Compound	Space group	System	Functional	Remark	Result	experiment
tetragonal BaSr2Ti3O9	P4/mmm	(100) biaxial strain, ε = +3%	PBEsol	-	c 12.12 Å; mass density 5.282 g/cc; mean nearest-neighbor separation 2.130 Å; shortest Ba nearest-neighbour distance 2.792 Å; maximum first-shell bond length around barium 2.899 Å; strain along the (100) plane normal -1.715 %	-
rhombohedral ZrTeFI	R3m	-	r2SCAN+D3(BJ)	doubtful	c 22.52 Å	-
tetragonal Pt3CuNiAl3	I4mm	(100) biaxial strain, ε = -2%	r2SCAN	-	c 14.22 Å; mass density 11.92 g/cc; mean nearest-neighbor separation 2.501 Å; shortest Ni nearest-neighbour distance 2.492 Å; maximum first-shell bond length around nickel 2.882 Å; strain along the (100) plane normal 2.229 %	-
rhombohedral As2O3	R3m	-	HSE06+D3	doubtful: two programs disagree under rVV10	c 11.39 Å	-
tetragonal BaCu2O2	I4_1/amd	under uniaxial strain of -1% in the [100] direction	r2SCAN	-	c 10.10 Å; mass density 6.000 g/cc; mean nearest-neighbor separation 1.992 Å; shortest Ba nearest-neighbour distance 2.624 Å; maximum first-shell bond length around barium 2.869 Å; mean lateral strain ε_lat 0.257 %	unstrained BaCu2O2 (I41/amd): a = 5.722, c = 10.064 Å (diffraction)
monoclinic Sr2Au6Sn	C2/m	-	r2SCAN	doubtful	c 6.157 Å	-
tetragonal Co2NiAl5	I4mm	under uniaxial strain of -2.4% in the [100] direction	r2SCAN	-	c 12.85 Å; mass density 5.240 g/cc; mean nearest-neighbor separation 2.478 Å; shortest Co nearest-neighbour distance 2.430 Å; maximum first-shell bond length around cobalt 3.268 Å; mean lateral strain ε_lat 1.248 %	-
tetragonal SrNiRuGe2	I-4m2	(100) biaxial strain, ε = +0.8%	r2SCAN	-	c 11.26 Å; mass density 6.936 g/cc; mean nearest-neighbor separation 2.573 Å; shortest Sr nearest-neighbour distance 3.277 Å; maximum first-shell bond length around strontium 3.496 Å; strain along the (100) plane normal -0.533 %	-
tetragonal CO2	P4_2/mnm	-	r2SCAN+rVV10	-	c 4.602 Å; mass density 1.805 g/cc; mean nearest-neighbor separation 1.160 Å	CO2 (dry ice, Pa-3): density 1560 kg/m³
rhombohedral Ti2Ta5	R-3m	under uniaxial strain of -1% in the [11-20] direction	r2SCAN	-	c 20.01 Å; mass density 13.36 g/cc; mean nearest-neighbor separation 2.811 Å; shortest Ti nearest-neighbour distance 2.799 Å; maximum first-shell bond length around titanium 2.887 Å; mean lateral strain ε_lat 0.394 %	-
Au2InBi	P4/mmm	-1.5% uniaxial strain along [100]	r2SCAN	-	c 5.805 Å; mass density 12.19 g/cc; mean nearest-neighbor separation 2.902 Å; shortest Au nearest-neighbour distance 2.902 Å; maximum first-shell bond length around gold 2.903 Å; mean lateral strain ε_lat 0.734 %	-
tetragonal AgAlTe2	I-42d	(100) biaxial strain, ε = -1.5%	HSE06	-	c 11.92 Å; mass density 5.325 g/cc; mean nearest-neighbor separation 2.665 Å; shortest Al nearest-neighbour distance 2.619 Å; maximum first-shell bond length around aluminum 2.623 Å; strain along the (100) plane normal 1.812 %	unstrained AgAlTe2 (chalcopyrite, I-42d): a = 6.309, c = 11.85 Å (298 K)
YVO4	I41/amd	-2% biaxial strain in the (100) plane	HSE06	-	c 6.144 Å; mass density 4.383 g/cc; mean nearest-neighbor separation 1.783 Å; shortest V nearest-neighbour distance 1.688 Å; maximum first-shell bond length around vanadium 1.692 Å; strain along the (100) plane normal 1.124 %	unstrained YVO4 (zircon type, I41/amd): a = 7.119, c = 6.293 Å (X-ray diffraction); unstrained YVO4 (zircon, I41/amd): density 4.25 g/cm³ (calculated from X-ray cell)
rhombohedral Ti2CoCuAl4	R-3m	(11-20) biaxial strain, ε = +1%	r2SCAN	-	c 20.93 Å; mass density 4.790 g/cc; mean nearest-neighbor separation 2.515 Å; shortest Cu nearest-neighbour distance 2.693 Å; maximum first-shell bond length around copper 2.926 Å; strain along the (11-20) plane normal -1.297 %	-
rhombohedral Zr2Co3Ni	R-3m	(10-10) biaxial strain, ε = -0.75%	r2SCAN	-	c 11.71 Å; mass density 8.691 g/cc; mean nearest-neighbor separation 2.539 Å; shortest Zr nearest-neighbour distance 2.811 Å; maximum first-shell bond length around zirconium 2.981 Å; strain along the (10-10) plane normal 0.608 %	-
corundum-type V2O3	R-3c	+1% uniaxial strain along [11-20]	r2SCAN	-	c 14.00 Å; mass density 4.947 g/cc; mean nearest-neighbor separation 1.964 Å; shortest O nearest-neighbour distance 1.960 Å; maximum first-shell bond length around oxygen 2.076 Å; mean lateral strain ε_lat -0.473 %	unstrained V2O3 (R-3c): density 4.84 g/cm³ (specific gravity); unstrained V2O3 (karelianite, R-3c): a = 4.99, c = 13.98 Å
Sc4FePt	P4/mmm	-	PBEsol	doubtful	c 11.58 Å	-
rhombohedral SiNH6F	R3m	pressure: 2 GPa	HSE06+D3	doubtful: two programs disagree under rev-vdW-DF2	c 14.28 Å; shortest H nearest-neighbour distance 1.049 Å	-
α-Pt2Si	-	(100) biaxial strain, ε = +3.6%	r2SCAN	-	c 6.179 Å; mass density 14.61 g/cc; mean nearest-neighbor separation 2.455 Å; shortest Si nearest-neighbour distance 2.455 Å; maximum first-shell bond length around silicon 2.543 Å; strain along the (100) plane normal -4.430 %	unstrained Pt2Si (tetragonal, I4/mmm): a = 3.933, c = 5.91 Å; unstrained Pt2Si (α, ZrH2 type, I4/mmm): density 15.196 g/cm³ (at 34 at.% Si, X-ray density)
stannite-type Cu2HgGeS4	-	(100) biaxial strain, ε = -1%	HSE06	-	c 10.49 Å; mass density 5.481 g/cc; mean nearest-neighbor separation 2.298 Å; shortest Hg nearest-neighbour distance 2.558 Å; maximum first-shell bond length around mercury 2.558 Å; strain along the (100) plane normal 1.219 %	unstrained Cu2HgGeS4 (stannite, I-42m): a = 5.49, c = 10.55 Å (300 K), density 5.53 g/cm³ (300 K, X-ray)
tetragonal Sr5Ag	P4/mmm	(100) biaxial strain, ε = +2%	r2SCAN	-	c 17.02 Å; mass density 3.143 g/cc; mean nearest-neighbor separation 3.761 Å; shortest Sr nearest-neighbour distance 3.460 Å; maximum first-shell bond length around strontium 4.430 Å; strain along the (100) plane normal -0.674 %	-
C7H7ClO4	P-1	at 1 GPa	r2SCAN+D3(BJ)	doubtful: two programs disagree under rVV10	c 12.76 Å; relative change in volume ΔV/V_0 -6.139 %	C7H7ClO4 (P-1): a = 3.729, b = 8.243, c = 13.056 Å (single crystal, 120 K, single-crystal diffraction, on the paper's own axes)
Sn2Ta2S5Se3	P3m1	at 3 GPa	r2SCAN+D3(BJ)	doubtful	c 23.09 Å	-
β-cristobalite SiO2	I-42d	(100) biaxial strain, ε = +2.4%	HSE06	-	c 7.512 Å; mass density 2.028 g/cc; mean nearest-neighbor separation 1.610 Å; shortest O nearest-neighbour distance 1.608 Å; maximum first-shell bond length around oxygen 1.613 Å; strain along the (100) plane normal 0.911 %	unstrained SiO2 (hexagonal quartz-like): density 2.65 g/cm³; unstrained SiO2 (β-cristobalite, I-42d): a = 5.07, c = 7.17 Å
Ba2Nb5O9	P4/mmm	+2.25% biaxial strain in the (100) plane	r2SCAN	-	c 12.52 Å; mass density 6.625 g/cc; mean nearest-neighbor separation 2.173 Å; shortest O nearest-neighbour distance 1.993 Å; maximum first-shell bond length around oxygen 2.242 Å; strain along the (100) plane normal -1.008 %	unstrained Ba2Nb5O9 (P4/mmm): a = 4.171, c = 12.226 Å (diffraction)
rhombohedral Ag3TaSSe3	R3m	(11-20) biaxial strain, ε = +1%	HSE06	-	c 11.20 Å; mass density 5.188 g/cc; mean nearest-neighbor separation 2.455 Å; shortest Se nearest-neighbour distance 2.452 Å; maximum first-shell bond length around selenium 2.679 Å; strain along the (11-20) plane normal -0.902 %	-
tetragonal PbGe9	I-4m2	(100) biaxial strain, ε = +0.5%	r2SCAN	-	c 29.31 Å; mass density 5.800 g/cc; mean nearest-neighbor separation 2.500 Å; shortest Pb nearest-neighbour distance 2.673 Å; maximum first-shell bond length around lead 2.674 Å; strain along the (100) plane normal -0.308 %	-
LiAgIn2Se4	I-4	-1% biaxial strain in the (100) plane	HSE06	-	c 11.67 Å; mass density 5.054 g/cc; mean nearest-neighbor separation 2.581 Å; shortest In nearest-neighbour distance 2.593 Å; maximum first-shell bond length around indium 2.597 Å; strain along the (100) plane normal 1.287 %	-
rhombohedral SnSb2Te4	R-3m	under uniaxial strain of -0.75% in the [1-100] direction	r2SCAN+rVV10	-	c 42.21 Å; mass density 6.351 g/cc; mean nearest-neighbor separation 3.055 Å; shortest Sb nearest-neighbour distance 2.999 Å; maximum first-shell bond length around antimony 3.188 Å; mean lateral strain ε_lat 0.258 %	unstrained SnSb2Te4 (R-3m): a = 4.298, c = 41.43 Å (powder, synchrotron X-ray diffraction); unstrained SnSb2Te4 (trigonal, R-3m): density 6.493 g/cm³ (calculated from lattice parameters)
tetragonal Ba2SeH2	I4/mmm	under uniaxial strain of +1.6% in the [100] direction	HSE06	-	c 13.76 Å; mass density 4.834 g/cc; mean nearest-neighbor separation 2.806 Å; shortest Ba nearest-neighbour distance 2.630 Å; maximum first-shell bond length around barium 2.645 Å; mean lateral strain ε_lat -0.274 %	-
tetragonal Ag5Au2	I4/mmm	(100) biaxial strain, ε = -2%	r2SCAN	-	c 28.63 Å; mass density 13.02 g/cc; mean nearest-neighbor separation 2.825 Å; shortest Au nearest-neighbour distance 2.825 Å; maximum first-shell bond length around gold 2.943 Å; strain along the (100) plane normal 2.128 %	-
tetragonal AgPd5Cd2	I4/mmm	-	r2SCAN	doubtful	c 7.509 Å	-